According to PET-OMAD-S (machine-learned potential), ordered Sn0.6Si0.3Ge0.1 [R3m] has a V/N of 29 Å^3/atom.

At the MACE-MPA-0 (machine-learned potential) level, YTaN2O [Pmc21] shows a V/N of 13 Å^3/atom.

According to CHGNet 0.3.0 (machine-learned potential), D019 Co3Pt has a V/N of 12 Å^3/atom.

According to DFT (PBEsol), TaMoN [R3m] has a V/N of 12 Å^3/atom. When TaMoN (P4/nmm) is measured, the volume is 12.34 Å³/atom (diffraction).

At the DFT (r2SCAN) level, Ti4VGa3 [I4/mcm] (remark: doubtful) shows a V/N of 16 Å^3/atom.

At the DFT (PBEsol) level, KPrTe4 [P4/nbm] shows a V/N of 34 Å^3/atom. In experiments on it, the volume is 34.89 Å³/atom (diffraction).

At the optB88-vdW level, Sr2TeSeV4O16 [C2/m] shows a V/N of 15 Å^3/atom.

At the vdW-DF3-opt1 level, SrCaCo4N4 [I422] shows a V/N of 14 Å^3/atom.

According to DFT (r2SCAN), CdZn4S4Te [C2] has a V/N of 22 Å^3/atom.

At the DFT (PBEsol) level, Tl2Se5 [C2/m] shows a V/N of 27 Å^3/atom.

According to DFT (PBEsol), W5Ir4Ni [P4/mmm] has a V/N of 14 Å^3/atom.

According to SCAN+rVV10, Sc2AlSi2 [P4/mbm] has a V/N of 17 Å^3/atom.

According to rev-vdW-DF2, Ge4Bi2TaNbO12 [P1] (remark: doubtful: the cells may differ in a second way, such as a distortion that only some of them made, so their differences needn't come from the stated change) has a V/N of 17 Å^3/atom.

According to DFT (r2SCAN), Sc4ZrPd5 [P4/mmm] has a V/N of 18 Å^3/atom.

According to PET-OMAD-S (machine-learned potential), Zr5TiC6 [C2/m] has a V/N of 12 Å^3/atom.

At the DFT (r2SCAN) level, Cd4HgS3Te2 [Cm] shows a V/N of 29 Å^3/atom.

According to DFT (r2SCAN), VNiGe [P21/m] has a V/N of 13 Å^3/atom.

At the DFT (PBEsol) level, Sc6GeSe2S3 [C2/m] shows a V/N of 18 Å^3/atom.

At the DFT (PBEsol) level, ordered Ni3In0.5Ga0.5 [P4/mmm] shows a V/N of 12 Å^3/atom.

At the Stillinger-Weber (force field) level, CdZn2STeSe [I212121] shows a V/N of 24 Å^3/atom.

At the SevenNet-l3i5 (machine-learned potential) level, Sc6N5 [C2/m] shows a V/N of 13 Å^3/atom.

At the DFT (PBEsol) level, Ca3S5O [Imm2] shows a V/N of 22 Å^3/atom.

At the MACE-MPA-0 (machine-learned potential) level, Ti3SnC [Pm-3m] shows a V/N of 15 Å^3/atom.

According to MACE-MPA-0 (machine-learned potential), ZrCoGa [P-62m] has a V/N of 16 Å^3/atom.